## Bi₃SbS₂Se₂Te₂ in Cm
OFR2 results
calculated bandgap energy: 0.20 eV

## Rh₂Zn₄GeSi (112̄0) surface in P6̄m2, thickness t = 8.1 Å
r2SCAN meta-GGA results
calculated bandgap energy: 0.00 eV

## K₃BAs₂ (1 1 0) surface in C2/c, thickness t = 19.0 Å
r2SCAN meta-GGA results
calculated bandgap energy: 1.70 eV

## CaMgSi₂P₄ (1 0 0) surface in I4̄, thickness t = 6.3 Å
HSE06 hybrid DFT results
calculated bandgap energy: 0.43 eV

## ZrSnS4 in Imma, (110) surface, 10.3 Å film
rSCAN results
calculated bandgap energy: 1.36 eV

## SrFe₂O₆ in P3̄1m
PBEsol+DMFT results
calculated bandgap energy: 1.34 eV

## Fe3CoNi2Ge3 in Amm2
HSE12 results
calculated bandgap energy: 0.00 eV

## Mg4Pd5Bi in P4/mmm
r2SCAN meta-GGA results
calculated bandgap energy: 0.00 eV

## MgNi₂In₄ (101̄1) surface in R3̄m, thickness t = 3.7 Å
HSE12s results
calculated bandgap energy: 0.00 eV

## Al₂AsBi (1 1 0) surface in I4̄2d, thickness t = 6.4 Å
DFT-LDA results
calculated bandgap energy: 0.00 eV

## Ca2SCl2 in R-3m, sheet, 2 layers
PBEsol+D3(BJ) results
calculated bandgap energy: 3.62 eV

## TiAl3 in Fmmm
HSE06 hybrid DFT results
calculated bandgap energy: 0.00 eV
observed: TiAl3 (phase not stated): band gap 0 eV (metallic, no gap)

## Lu₂Cu₂Co₂As₃P in C2
r2SCAN meta-GGA results
calculated bandgap energy: 0.00 eV

## Pb₄Se₃ in C2/m
DFT-LDA results
calculated bandgap energy: 0.00 eV

## Pd₈SbSe₂ (1 0 0) surface in C2/m, thickness t = 13.9 Å
HISS results
calculated bandgap energy: 0.00 eV

## ordered GaAs₀.₅Sb₀.₅ (1 1 0) surface in I4̄2d, thickness t = 6.3 Å
r2SCAN meta-GGA results
calculated bandgap energy: 0.29 eV
observed: bulk GaAs0.5Sb0.5 (alloy, F-43m): band gap 0.81 eV

## lacunar spinel V₄GeSe₈ (0 0 1) surface, thickness t = 5.0 Å
DFT (PBEsol) results
calculated bandgap energy: 0.00 eV

## PuB₂C in R3̄m
DFT (PBEsol) results
calculated bandgap energy: 0.00 eV
observed: band gap 0 eV (a metal, no gap)

## Mo5Pt4 in I4/mmm, (110) surface, 11.8 Å film
HSE06 hybrid DFT results
calculated bandgap energy: 0.00 eV

## Ta₆V₇ (101̄1) surface in R3̄m, thickness t = 12.8 Å
r2SCAN+SOC results
calculated bandgap energy: 0.00 eV

## Ca₃CdO₂S₂ in Pmm2
HSE06 hybrid DFT results
calculated bandgap energy: 2.53 eV

## Mn₂ZnC (101̄0) surface in P6₃/mmc, thickness t = 7.3 Å
HSE06 hybrid DFT results
calculated bandgap energy: 0.00 eV

## Pd₂Ga₂Al, (101̄0) thin film, roughly 11 angstroms thick, using the ordered phase's crystallographic axes, outermost gallium atoms replaced by thallium
HSEsol results
calculated bandgap energy: 0.00 eV

## SiSe in Cmc2₁, nanosheet, N = 2 layers
HSE06+D3 results
remark: doubtful
calculated bandgap energy: 0.80 eV